Simulation summary

compound & space group & case & method & result & measured \\
\hline
4H-Ag & P63/mmc & (0001) surface, 11.9 Å film & PBE & mean distance to the nearest neighbour 2.922 Å; distance between the film's outermost nuclei 9.649 Å; shortest distance between two atoms 2.922 Å & - \\
(100) Zn3SSe2 surface & No. 36 & 11.7 Å slab & LDA & ionization potential 6.08 eV & - \\
MgZnSSe & P3m1 & (11-20) surface, 6.0 Å film & PBE0@PBE & ionization potential 7.17 eV & - \\
(11-20) InAl2N2As surface & No. 156 & 8.7 Å slab & LDA & density of states within about 0.2 eV of the Fermi level 0.065 states/eV per atom & - \\
(110) RuRhAl2 surface & No. 123 & 4.2 Å slab & LDA & work function 5.03 eV & - \\
(11-20) SnGeSi4 surface & No. 156 & slab thickness 4.0 Å, H-passivated & PBE & computed band gap 2.01 eV & - \\
(100) Mg3SSe2 surface & No. 119 & 4.1 Å slab & PBEsol & mean distance to the nearest neighbour 2.427 Å; distance between the film's outermost nuclei 3.987 Å; shortest distance between two atoms 2.362 Å & - \\
FeSi-type RuSi & P213 & (001) surface, 21.3 Å film & HSE06 & computed band gap 0.00 eV & bulk RuSi (P213): band gap = 0.26 eV (electrical transport) \\
SnSiO4 & No. 113 & - & SCAN & computed widest gap near the Fermi level 2.646 eV; computed gap between filled and empty levels 2.646 eV & - \\
(0001) Mg3Cd surface & No. 194 & 5.1 Å slab & PBE & surface energy 0.57 J/m² & - \\
Zr2TaTiSi8 & No. 21 & - & PBEsol & volume 15.1 Å³ per atom & - \\
(0001) CoIr2 surface & No. 164 & 12.7 Å slab & RPBE & density of states within about 0.2 eV of the Fermi level 1.284 states/eV per atom; spin polarisation near the Fermi level -14.71 %; largest spin moment on one atom 1.630 μB & - \\
zinc-blende AlAs & No. 216 & - & PBE & longitudinal speed of sound in a polycrystal 5.792 km/s; transverse speed of sound in a polycrystal 3.331 km/s; elastic Debye temperature 384.2 K & longitudinal speed of sound = 5.7 km/s (approximate, derived from GaAs/AlAs superlattice line frequencies with elastic model, along growth axis, Raman folded acoustic phonons), Debye temperature = 417 K (sphalerite) \\
ZrSnS2Se2 & No. 10 & nanosheet, 1-layer & optB86b-vdW & computed band gap 0.00 eV & - \\
In2GaAlN4 & No. 6 & - & PET-OMAD-S (machine-learned potential) & highest zone-centre vibration of the computed cell 677.3 cm⁻¹; energy of mixing from Ga3AlN4 and In3AlN4 in the Pm structure -2.480 meV/atom & - \\
TaNb3C2N2 & No. 139 & - & r2SCAN & density of states within about 0.4 eV of the Fermi level 0.400 states/eV per atom; energy of mixing from Nb2CN and Ta2CN in the P4/mmm structure 2.101 meV/atom & - \\
chalcopyrite AgGaS2 & - & - & LDA & computed smallest direct gap 0.827 eV & band gap = 2.64 eV (chalcopyrite, 298 K, direct) \\
Pb3S2Se & P-3m1 & (11-20) surface, 4.3 Å film & PBE & ionization potential 4.81 eV & - \\
(10-10) WMoC2 surface & No. 164 & 7.6 Å slab & PBE & density of states within about 0.2 eV of the Fermi level 0.381 states/eV per atom & - \\
(001) NiCu2 surface & No. 139 & 5.3 Å slab & PW91 & surface energy 1.87 J/m² & - \\
Mg2SnGeO6 & No. 8 & - & rigid-ion Morse (force field) & shear modulus (Hill average) 56.36 GPa; Young's modulus (Hill average) 147.0 GPa; highest zone-centre vibration of the computed cell 883.4 cm⁻¹; Poisson's ratio (Hill average) 0.304; longitudinal speed of sound in a polycrystal 6.537 km/s; transverse speed of sound in a polycrystal 3.469 km/s & - \\
wulfenite (PbMoO4) & - & (001) surface plane, 6.0 Å slab & PBEsol & surface energy 0.24 J/m² & - \\
Ge5S2Te3 & Cm & - & PBEsol & volume 23.3 Å³ per atom & - \\
Lu2AlGaO6 & No. 146 & - & r2SCAN & hole mass (harmonic mean over directions) 2.241 m_e; shear modulus (Hill average) 89.74 GPa; Young's modulus (Hill average) 227.8 GPa; highest zone-centre vibration of the computed cell 716.6 cm⁻¹; energy of mixing from LuAlO3 and LuGaO3 in the R3c structure 8.417 meV/atom; Poisson's ratio (Hill average) 0.269 & - \\